crystal, space group, system, lab value, functional, remark, result
Zr7Mn2Ru2AlO2, Imm2, -, -, r2SCAN, -, volume 16.4 Å^3/atom
BaBiCuF7, P21/c, -, -, r2SCAN, -, volume 14.6 Å^3/atom
ThRu3B2, P6/mmm, -, -, r2SCAN, -, mass per unit volume 11.41 g cm⁻³; energy relative to competing phases 18 meV per atom; E_coh 6.75 eV per atom; DOS at EF 0.64 per eV per atom
full-Heusler Fe2TiGe(110) slab, Fm-3m, ISPIN = 1, -, r2SCAN, -, work function φ 4.40 eV
NaGeRuO5, C2/c, -, -, HSE06, -, calculated min. direct gap 2.51 eV
AlHfVO6, P21/c, -, -, r2SCAN, -, mass per unit volume 6.68 g cm⁻³; energy relative to competing phases 81 meV per atom; E_coh 6.61 eV per atom
Co2Ni6Cu2H5, P-3m1, -, -, r2SCAN, the magnetic order is undecided, magnetization M 0.00 μB/atom
CrNbRuSe6, Cm, -, -, r²SCAN+rVV10, -, volume 20.2 Å^3/atom
NbSn2, Fddd, ISPIN = 1, -, r2SCAN, -, formation energy from the elements -0.11 eV per atom
zinc-blende silver(I) bromide, -, -, AgBr (Fm-3m): volume = 24.07 Å³/atom (diffraction), r2SCAN, -, volume 30.5 Å^3/atom
SrGePN3, Ama2, -, -, r2SCAN, -, mass per unit volume 4.70 g cm⁻³; energy relative to competing phases 207 meV per atom; E_coh 4.58 eV per atom
Nd2Fe3CoSi4, C222, -, -, r2SCAN, -, formation energy from the elements -0.54 eV per atom
Ru3Au5, Cmmm, -, -, r2SCAN, -, volume 16.4 Å^3/atom
YFe2Ge2, I4/mmm, "double counting: fixed, bands: r2scan, kelvin: 600", "YFe2Ge2 (ThCr2Si2 type, I4/mmm): band gap = 0 eV (a metal, no gap)", "r²SCAN+DMFT at 600 K with a fixed double counting, paramagnetic", -, PM-state E_gap (DMFT) 0.0 eV; maximum single-axis long-lived local moment of the paramagnetic phase from DMFT 0.66 μB; highest DMFT-calculated instantaneous local moment along the quantization axis 1.85 μB
Ti5MnSb3, P63/mcm, (21-30) surface, -, r2SCAN, -, surface energy γ 1.26 J/m²
Ni2PdF6, P42/mnm, -, -, HSE06, -, formation energy from the elements -2.11 eV per atom
TlFeO(CO3), P21/c, -, -, r²SCAN+U, -, magnetization M 0.00 μB/atom
Co2Sc2Se5, Cmc21, -, -, r²SCAN+rVV10, -, mass per unit volume 4.92 g cm⁻³; energy relative to competing phases 70 meV per atom; E_coh 4.71 eV per atom
Sc6Ir2B, P4/mmm, -, -, r2SCAN, -, volume 18.7 Å^3/atom
ferric selenide, R-3c, transition: Néel, -, r²SCAN fit to orders, -, T_N^MF (total-energy mapping) 1335 K; Curie–Weiss temperature ΘCW from exchange parameters fitted to magnetic orderings -1442 K; magnon bandwidth W from a fit to the energies of magnetic configurations 235 meV; spin-wave velocity vsw from exchange constants fitted to different magnetic orders 85.9 km s⁻¹
HgCd4S5, I-4, (211) surface, -, r²SCAN+rVV10, may be polar, surface energy γ 0.67 J/m²
VMoC, C2/m, -, -, r2SCAN, the magnetic order is undecided, magnetization M 0.00 μB/atom
ZrSn2Se6, P-3m1, -, -, r²SCAN+rVV10, -, formation energy from the elements -0.82 eV per atom
AlB3C3, R-3c, -, -, derived from diffusion Monte Carlo on cohesion (with LDA's fixed nodes) and from the RPA on formation and cohesion (on r²SCAN's orbitals), -, RPA underestimate of E_coh 0.40 eV per atom
ScIn3S6, P3m1, -, -, r²SCAN+rVV10, -, magnetization M 0.00 μB/atom
Ag4(S2O7)(SO4), P1, -, -, r²SCAN+rVV10, -, mass per unit volume 4.87 g cm⁻³; E_coh 4.00 eV per atom
GaSnTaS5, P-1, -, -, r²SCAN+rVV10, -, mass per unit volume 4.65 g cm⁻³; energy relative to competing phases 113 meV per atom; E_coh 4.54 eV per atom
half-Heusler HfPtGe, -, -, -, r2SCAN, -, formation energy from the elements -1.09 eV per atom
Fe4Ni2Pt, P4/mmm, -, -, r2SCAN, -, volume 12.1 Å^3/atom
Hf2Mo2N, Pmmm, -, -, r2SCAN, -, volume 15.4 Å^3/atom
HfZrMoAu, P4/nmm, -, -, r2SCAN, -, formation energy from the elements -0.37 eV per atom
Mn2PdBi2, Imm2, -, -, r²SCAN+rVV10, -, mass per unit volume 9.41 g cm⁻³; energy relative to competing phases 127 meV per atom; E_coh 3.40 eV per atom; DOS at EF 0.39 per eV per atom